Relaxed structures from a DFT study of Be on Zr's site in ZrO2 (Pca21)

They can include metastable forms and reference structures, such as a clean host or a free molecule. Learned potentials proposed many of the starting structures, and made any amorphous part.

A periodic cell (BeO64Zr31, charge -2), relaxed in r2SCAN with forces of up to 0.13 eV/Å left:
96
Lattice="10.5722 0 0 5.2861 -10.1442 0 5.2861 0 -10.1948" pbc="T T T"
Zr 16.04 -3.892 -10.188
Zr 10.701 -3.834 -10.16
Be 9.96 -8.313 -9.328
O 19.913 -9.819 -8.975
O 11.961 -0.206 -8.953
O 14.619 -9.962 -8.95
O 17.298 -5.296 -8.88
O 12.021 -5.239 -8.88
O 9.359 -4.903 -8.88
O 14.654 -4.866 -8.885
O 6.773 -0.297 -8.826
O 13.906 -7.296 -8.451
O 11.224 -7.938 -8.359
O 16.574 -7.948 -8.392
O 8.738 -7.365 -8.435
O 5.994 -2.895 -8.363
O 11.316 -2.879 -8.357
O 8.68 -2.253 -8.398
O 13.942 -2.134 -8.365
Zr 12.989 -8.971 -7.689
Zr 18.302 -9.02 -7.674
Zr 10.372 -1.193 -7.691
Zr 5.153 -1.123 -7.715
Zr 15.679 -6.264 -7.644
Zr 10.461 -6.186 -7.592
Zr 7.753 -3.885 -7.63
Zr 13.089 -3.861 -7.625
O 9.149 -9.964 -6.396
O 14.405 -9.988 -6.424
O 11.795 -0.219 -6.427
O 6.466 -5.271 -6.339
O 11.793 -5.22 -6.324
O 9.125 -4.896 -6.342
O 14.414 -4.916 -6.332
O 6.47 -0.164 -6.343
O 7.226 -7.952 -5.905
O 15.13 -7.307 -5.881
O 4.598 -2.225 -5.854
O 9.882 -2.199 -5.851
O 12.518 -7.937 -5.82
O 9.882 -7.253 -5.85
O 7.23 -2.887 -5.826
O 12.522 -2.881 -5.811
Zr 16.021 -9.004 -5.177
Zr 10.731 -8.931 -5.094
Zr 8.088 -6.284 -5.076
Zr 8.098 -1.196 -5.107
Zr 13.424 -1.203 -5.123
Zr 13.442 -6.281 -5.009
Zr 5.436 -3.922 -5.042
Zr 10.744 -3.854 -5.043
O 14.667 -9.966 -3.884
O 12.001 -0.196 -3.909
O 9.376 -9.995 -3.841
O 12.05 -5.264 -3.788
O 6.808 -5.248 -3.777
O 9.408 -4.914 -3.8
O 14.716 -4.945 -3.759
O 6.733 -0.197 -3.822
O 6.021 -7.966 -3.453
O 8.734 -7.349 -3.387
O 11.324 -7.941 -3.3
O 6.024 -2.853 -3.286
O 3.381 -2.231 -3.305
O 8.688 -2.237 -3.345
O 14.006 -7.298 -3.192
O 11.316 -2.892 -3.239
Zr 7.719 -8.992 -2.575
Zr 13.075 -8.994 -2.554
Zr 10.414 -6.281 -2.553
Zr 5.134 -1.178 -2.561
Zr 7.784 -3.861 -2.543
Zr 13.111 -3.922 -2.525
Zr 10.448 -1.14 -2.519
Zr 5.282 -6.524 -2.246
O 14.311 -10.136 -1.42
O 1.377 -0.318 -1.387
O 9.156 -9.896 -1.281
O 11.782 -5.283 -1.256
O 9.128 -4.888 -1.26
O 6.451 -0.165 -1.281
O 7.122 -7.588 -1.174
O 6.464 -5.122 -1.22
O 3.868 -4.966 -1.227
O 4.551 -2.185 -0.762
O 12.484 -7.96 -0.739
O 9.835 -7.257 -0.742
O 1.979 -2.951 -0.681
O 7.207 -2.818 -0.733
O 9.889 -2.224 -0.716
O 4.55 -7.386 -0.515
Zr 10.708 -8.957 -0.028
Zr 13.359 -6.268 -0.002
Zr 8.052 -6.246 -0.026
Zr 8.114 -1.152 -0.025
Zr 2.747 -1.136 -0.039
